Calculated properties

Calculations on a Ti₂CrCo(110) slab in Fm3̄m, cubic (8.4 Å thick film) with vdW-DF-C09 yield a density of states within about 0.2 eV of the Fermi level of 1.044 states/eV per atom, a spin polarisation near the Fermi level of -23.35 % and a largest spin moment on one atom of 2.644 μB.

With optB88-vdW, we obtain for Fe₁₁Si₅ in Pm3̄m, cubic a density of states within about 0.4 eV of the Fermi level of 0.775 states/eV per atom, a spin polarisation near the Fermi level of 38.88 % and a largest spin moment on one atom of 2.508 μB.

With PBEsol+SOC, we obtain for a substitutional strontium impurity at the scandium site (SrSc) in AlB2-type scandium diboride (25% Sr substitution) a density of states within about 0.4 eV of the Fermi level of 0.360 states/eV per atom.

Calculations on PbSbO₂I in Cmcm, orthorhombic with HSE06 yield a theoretical band gap of 2.5 eV. In the lab, PbSbO2I (alloy, I4/mmm) shows a band gap of 2.48 eV (UV/Vis diffuse reflectance).

Calculations on Sr3SmRhO6 in R-3c with TASK yield a largest spin moment on one atom of 4.942 μB.

With PBEsol, we obtain for a substitutional antimony impurity at the silicon site (SbSi) in LiInSi₂O₆ pyroxene (1 out of 8) a lattice constant a of 9.903 Å, a lattice constant b of 8.993 Å, a lattice constant c of 5.583 Å, a mean distance from the doped site to its 4 nearest neighbours of 1.973 Å and a change in volume per atom of 2.343 %.

Calculations on a neutral chromium monovacancy (VCr) (site 1 of 2) in SrCaCr₂O₈ in I4̄m2, tetragonal (supercell of 36 atoms) with DD-r2SCANH yield a theoretical widest gap near the Fermi level of 3.540 eV, a theoretical gap between filled and empty levels of 3.540 eV, a net spin moment of the cell of 6 μB and a largest spin moment on one atom of 1.329 μB.

Calculations on a neutral Ni vacancy in TiRh2Ni in P4/mmm (32-atom cell, from the pure elements) with PET-OMat-S (machine-learned potential) yield a defect formation energy of 2.1 eV.

With HSE06, we obtain for Hf substituting for Sc in Sc2MnPd9 in P4/mmm (1 in 4) a substitution energy of -0.3 eV.

Calculations on a Mo₄BSi(110) slab in P4/mcc, tetragonal (8.1 Å thick film) with r2SCAN+SOC yield a work function of 4.2 eV.

With r²SCAN, we obtain for Sr₂UCu₂S₅ in C2/m, monoclinic a largest spin moment on one atom of 2.081 μB.

Calculations on PtPdV6SiGe3 in Pm with MS-PBEl (remark: doubtful: it includes the strain energy of another functional's geometry) yield an energy of mixing from PtPdV6Si4 and PtPdV6Ge4 in the Pm structure of -0.129 meV/atom.

With MS0, we obtain for a MgPd₆Ag₅(010) slab in Cmmm, orthorhombic (18.0 Å thick film) a density of states within about 0.2 eV of the Fermi level of 0.502 states/eV per atom.

Calculations on a substitutional antimony impurity at the tellurium site (SbTe) (site 1 of 2) in tin ditelluride (SnTe₂) in P6₃mc, hexagonal (1 out of 16) with optB88-vdW yield a substitution energy of -0.2 eV.

Calculations on a substitutional sulfur impurity at the arsenic site (SAs) in In₃AlP₂As₂ in Cmm2, orthorhombic (1 out of 8) with r²SCAN yield a theoretical widest gap near the Fermi level of 1.005 eV and a theoretical gap between filled and empty levels of 0.000 eV.

Calculations on a (11-20) film of LaIrZn (about 11 Å thick, with Co for the outermost Ir) with optB88-vdW yield a work function of 2.8 eV.

Calculations on SnGeSi4N8 in Pm with TPSS yield a mean electron mass of 0.42 m_e.

With HSE06, we obtain for LiCdTi₂Al₂Ga₂ in Fmm2, orthorhombic a volume of 16 Å³/atom.

Calculations on MgIn2SeSTe2 in P1 with mBEEF (remark: doubtful) yield a hole mass (harmonic mean over directions) of 0.368 m_e.

Calculations on W substituting for Ta in Ti3Ta2NbRu6 in P-3m1 (1 in 8) with r2SCAN+rVV10+SOC yield a substitution energy of 1.6 eV.

With r2SCAN+SOC, we obtain for a MgIrZn(110) slab in I4mm, tetragonal (8.9 Å thick film) a density of states within about 0.2 eV of the Fermi level of 0.575 states/eV per atom.

Calculations on Li₂CuAgO₄ in Pmm2, orthorhombic with PBEsol (remark: doubtful: the cell and its end members may not have kept one structure) yield an energy of mixing from Cu3AgO4 and Li3AgO4 in the Pmmm structure of -47.65 meV/atom.

With PBEsol, we obtain for a Cd₂ZnS₂Te(010) slab in Cm, monoclinic (8.3 Å thick film) an electron affinity of 4.0 eV.

With HSE12+SOC, we obtain for Li₄SrBi₂ in R3̄m, rhombohedral a mean electron mass of 0.31 m_e.

With r²SCAN, we obtain for a SrPtGa₃(100) slab in I4mm, tetragonal (8.7 Å thick film) a surface energy of 0.9 J/m2.

With r2SCAN+D3(BJ), we obtain for ScZrRuAg in P4mm, tetragonal an energy of formation of -0.4 eV/atom.

Calculations on Y₃Ni₂Zn in P4/mmm, tetragonal with r²SCAN yield a lattice constant a of 3.432 Å and a lattice constant c of 10.30 Å.

With r²SCAN, we obtain for In substituting for Zn (site 1 of 3) in Ca2PdZn4Si3 in P-4m2 (1 in 12) a density of states within about 0.4 eV of the Fermi level of 0.288 states/eV per atom.

With PBEsol, we obtain for a Ti₂Si(101̄0) slab in P6₃/mmc, hexagonal (15.2 Å thick film) a surface energy of 2.6 J/m2.

Calculations on Nb substituting for Ti (next to 1 Rh, 1 Ta and 9 Ti) in Ti8Ta2Rh in P-1 (1 in 24) with r²SCAN yield a lattice constant a of 4.539 Å, a lattice constant b of 5.360 Å, a lattice constant c of 7.956 Å, a mean distance from the doped site to its 11 nearest neighbours of 2.876 Å and a change in volume per atom of 0.144 %.

With HSE06, we obtain for a Mg₃La₄Co₂(110) slab in P2/m, monoclinic (6.6 Å thick film) a work function of 2.7 eV.

With SevenNet-l3i5 (machine-learned potential), we obtain for a neutral iridium monovacancy (VIr) in IrInO₄ in I4₁md, tetragonal (24-atom host supercell, chemical potentials taken from the elemental phases) a defect formation energy of 5.4 eV.